crystal & symmetry & case & lab value & method & remark & result \\
\hline
rock salt scandium nitride & - & (001) facet, film thickness 8.9 Å & - & GGA-PBE & - & ionization energy 3.6 eV \\
YIn2GaO6 & R3 & neutral In vacancy (site 1 of 2), 40-atom cell & - & GGA-PBE & - & net spin moment of the cell 3 μB; largest spin moment on one atom 0.458 μB \\
tantalum nitride & - & (11-20)-oriented film, roughly 9 Å in thickness, outermost Ta sites occupied by V & - & GGA-PBE & - & magnetic moment 0.3 μB per atom \\
PbZnSSe & P63mc & - & - & HSE06@PBE & - & computed smallest direct gap 1.950 eV \\
low cristobalite (silica) & - & - & formation enthalpy -3.1331 eV/atom (α-cristobalite, 298 K) & GGA-PBEsol & - & formation energy -2.8 eV per atom \\
sinoite (disilicon dinitride oxide) & - & neutral V$_{\mathrm{Si}}$, 30-atom host supercell & - & B3LYP & - & computed widest gap near the Fermi level 4.003 eV; computed gap between filled and empty levels 1.838 eV; net spin moment of the cell 4 μB; largest spin moment on one atom 0.602 μB \\
β-germanium nitride & - & (0001) facet, film thickness 7.7 Å & - & PBEsol+D3 & doubtful: it includes the strain energy of another functional's geometry & surface energy 2.4 J/m² \\
KLaTi$_2$O$_6$ & I-42m & (100) facet, film thickness 10.9 Å & - & GGA-PBEsol & - & electron affinity 3.8 eV \\
Ge$_2$SiC & Pmm2 & B$_{\mathrm{C}}$, substitution level 1/8 & - & GGA-PBE & - & density of states within about 0.4 eV of the Fermi level 0.205 states/eV per atom \\
Si4GeSn3 & P2 & As substituting for Sn (next to 2 Si and 2 Sn), 1 in 12 & - & PET-OMat-S (machine-learned potential) & - & substitution energy -0.2 eV \\
villiaumite (sodium fluoride) & - & (001) facet, film thickness 6.8 Å & bulk NaF (Fm-3m): band gap 11.5 eV & HSE06@PBE & - & computed band gap 7.8 eV \\
Ba$_6$SiGeO$_{10}$ & I-42m & - & - & GGA-PBEsol & - & electron effective mass 0.49 electron masses \\
lanthanum yttrium oxide & P3m1 & (11-20) facet, film thickness 5.7 Å & - & GGA-PBEsol & - & surface energy 1.3 J/m² \\
indium bismuthide & P4/nmm & (100) facet, film thickness 9.8 Å & - & WC & - & work function 4.0 eV \\
HfPdAl & F-43m & (110) facet, film thickness 4.3 Å & - & AM05 & - & work function 3.6 eV \\
IGZO & R3m & neutral V$_{\mathrm{Ga}}$, 28-atom host supercell & - & r²SCAN & - & net spin moment of the cell 3 μB; largest spin moment on one atom 0.369 μB \\
ScCu$_2$N$_2$I & P-6m2 & - & - & DFT-LDA & - & density of states within about 0.4 eV of the Fermi level 0.742 states/eV per atom \\
trirutile-type magnesium tantalate & - & neutral V$_{\mathrm{Mg}}$, 36 atoms per supercell, pure elements as reference & - & SevenNet-0 (machine-learned potential) & - & formation energy 8.3 eV \\
LiAgS & P4$_2$/mmc & - & - & HSE & - & computed band gap 1.3 eV \\
TiMo$_3$C$_2$N$_2$ & P3m1 & - & - & MACE-MPA-0 (machine-learned potential) & - & volume 10 Å³ per atom \\
barium titanate & Pmm2 & C$_{\mathrm{O}}$ (site 1 of 3), doped with 5.56% carbon and biaxially strained by +1.5% in the (100) plane & - & GGA-PBEsol & - & lattice constant a 3.977 Å; lattice constant b 4.019 Å; lattice constant c 4.097 Å; mean distance from the doped site to its 2 nearest neighbours 2.091 Å; change in volume per atom 1.452 % \\
Al$_3$PAsSb & P3m1 & neutral V$_{\mathrm{Sb}}$, 24 atoms per supercell, pure elements as reference & - & MACE-MPA-0 (machine-learned potential) & - & formation energy 2.2 eV \\
FeMo$_2$ & P-3m1 & (11-20) facet, film thickness 8.7 Å & - & PW91 & - & magnetic moment 0.8 μB per atom \\
HfZrTiS6 & R3 & sheet, 2 layers & - & PBE+D3(BJ) & - & computed smallest direct gap 1.091 eV \\